PET-OMat-S (machine-learned potential) gives MoCr in Fd-3m a volume of 13.8 A^3/atom.

GGA-PBEsol predicts that Mo2Ir3Si4 in Imm2 has a volume of 16.0 A^3/atom.

GGA-PBEsol gives PbSn$_3$Li$_2$Cl$_{10}$ in P1, #1 a volume of 27.1 A^3/atom.

r²SCAN gives Ba2Sb2O7 in Cmcm a volume of 15.1 A^3/atom.

MACE-MPA-0 (machine-learned potential) predicts that Al$_4$AgCu$_5$Co$_4$ in P-1, #2 has a volume of 12.5 A^3/atom.

HSE gives ordered ZnSi$_{0.5}$Ge$_{0.5}$P$_2$ in I-4, #82 a volume of 19.6 A^3/atom.

In the lab, BiNa3O4 (P2/c) shows a volume of 13.08 Å³/atom (diffraction). GGA-PBEsol predicts that BiNa$_3$O$_4$ in P2/c, #13 has a volume of 13.1 A^3/atom.

GGA-PBEsol predicts that YCuPb in P63mc has a volume of 21.7 A^3/atom.

GGA-PBEsol predicts that GaAg$_2$BO$_4$ in I-4, #82 has a volume of 11.1 A^3/atom.

HSE gives Sc2MoO6 in P42/mnm a volume of 11.6 A^3/atom.

GGA-PBEsol predicts that Ni3Sn-type AlLa$_3$ has a volume of 29.1 A^3/atom.

MACE-MPA-0 (machine-learned potential) gives Ti$_5$O$_2$ in C2/c, #15 a volume of 13.0 A^3/atom.

r²SCAN gives PbNi$_3$ in Pm-3m, #221 a volume of 13.3 A^3/atom.

PET-OMat-S (machine-learned potential) predicts that NiBaGe$_2$ in R-3m, #166 has a volume of 22.6 A^3/atom.

GGA-PBEsol predicts that Ta3V2Mo3 in Immm has a volume of 15.6 A^3/atom.

r²SCAN predicts that BAl$_2$InSb$_2$As$_2$ in P2, #3 has a volume of 24.5 A^3/atom.

GGA-PBEsol gives SnInCdSr$_4$Si in Cm, #8 a volume of 32.6 A^3/atom.

r²SCAN gives RuMo$_3$CN in C2, #5 a volume of 12.0 A^3/atom.

DFT-LDA gives Bi$_3$AuNi in P2$_1$/m, #11 a volume of 23.7 A^3/atom.

SevenNet-0 (machine-learned potential) gives NiCoTi$_2$ in Amm2, #38 a volume of 13.5 A^3/atom.

GGA-PBEsol gives HfPdCo$_5$Ge$_4$ in Amm2, #38 a volume of 13.0 A^3/atom.

r²SCAN gives Au2RbAsS4 in I222 a volume of 27.6 A^3/atom.

MACE-MPA-0 (machine-learned potential) gives ordered Ga$_{0.6}$Al$_{0.4}$As$_{0.4}$Sb$_{0.6}$ in I-4m2, #119 a volume of 27.2 A^3/atom.

HSE gives PbIn$_5$Cu$_4$Ti$_6$ in Amm2, #38 a volume of 17.4 A^3/atom.

HSE gives Ag2TiTe3 in Cmc21 a volume of 31.8 A^3/atom.

PET-MAD-S 1.6 (machine-learned potential) predicts that ordered Mg$_{0.25}$Cd$_{0.75}$Se in P-43m, #215 has a volume of 28.1 A^3/atom.

r²SCAN predicts that ordered Sn$_{1.5}$Si$_{1.5}$N$_4$ in Imm2, #44 has a volume of 10.7 A^3/atom.

r²SCAN predicts that Pd$_{12}$PtCuTa$_2$ in I4/mmm, #139 has a volume of 14.9 A^3/atom.

PET-OMat-S (machine-learned potential) gives Au$_6$PdMg in Fmmm, #69 a volume of 17.5 A^3/atom.

r²SCAN predicts that ordered Sc$_{0.6}$Ga$_{0.4}$N in Immm, #71 has a volume of 10.7 A^3/atom.

r²SCAN predicts that FeSr$_2$BaO$_5$ in Immm, #71 has a volume of 14.8 A^3/atom.

GGA-PBEsol gives Cu$_2$BaP$_2$ in P4/nmm, #129 a volume of 17.4 A^3/atom.